Crystal  Space group  System  Method  Remark  Energy of formation [eV/atom]  experiment
Tl2BiP2S7  C2/c, no. 15  -  PBEsol  -  -0.39  -
α-uranium disilicide  -  -  revTPSS  -  -0.41  formation enthalpy = -0.451 eV/atom (direct-reaction calorimetry)
LiCu3TiS4  P-43m, no. 215  -  rVV10  -  -0.86  -
B1 lead(II) sulfide  -  -  PET-OMat (a learned potential that was trained on PBE), at its own relaxed structure and not DFT's  -  -0.54  formation enthalpy = -100 kJ/mol (298 K)
Rh2TiSn  I4/mmm, no. 139  -  PET-MAD (a learned potential that was trained on r²SCAN), at its own relaxed structure and not DFT's  -  -0.77  -
1T-tin diselenide  -  -  MS2  -  -0.38  formation enthalpy = -124.7 kJ/mol (298 K)
tetragonal Nb5Ge3  -  -  r²SCAN+rVV10  -  -0.57  -
pretulite (scandium phosphate)  -  -  HSE06  -  -3.06  -
GdRu2  P63/mmc  -  MACE-MPA-0 (a learned potential that was trained on PBE), at its own relaxed structure and not DFT's  -  -0.27  formation enthalpy = -65.1 kJ/mol (powder, direct synthesis calorimetry)
RhSn2  I4/mcm, no. 140  -  r2SCAN  -  -0.36  -
AlB2-type LuB2  P6/mmm  -  MACE-MPA-0 (a learned potential that was trained on PBE), at its own relaxed structure and not DFT's  -  -0.71  -
Ru2VSi  Fm-3m, no. 225  r2SCAN-optimized structure  RPA  -  -0.57  -
CsInTe2  C2/c  -  optB88-vdW  -  -0.77  -
La4FeSb2S10  Pbcm, no. 57  -  r²SCAN+D4  -  -1.68  -
NaYTe4O10  P4_2/nbc, no. 133  -  vdW-DF3-opt2  -  -1.70  -
gallium trichloride (GaCl3)  C2/m, no. 12  -  rVV10  -  -1.23  formation enthalpy = -1.36 eV/atom (298 K, thermochemical tables)
HfRh  Pm-3m  -  PBE  -  -0.83  formation enthalpy = -191.6 kJ/mol (experimental value quoted from Topor and Kleppa)
Bi2Mo3O12  P21/c  -  r²SCAN+D3  D3 may have made this false  -1.92  -
NaBa4Sb3O12  Im-3m  -  PBE+D3  -  -2.22  -
alpha-VIr  -  -  HSE06+D3  -  -0.72  -
L21 Ni2TaAl  -  -  LDA  -  -0.49  -
YAu3  Pmmn, no. 59  -  HSEsol  -  -0.73  -
rock-salt europium telluride  Fm-3m, no. 225  -  r2SCAN  -  -1.96  formation enthalpy = -389.9 kJ/mol, or -2.021 eV/atom
bismuth tellurochloride (BiTeCl)  P6_3mc, no. 186  -  vdW-DF2  -  -0.70  formation enthalpy = -165.2 kJ/mol (298 K, from decomposition vapour pressure data)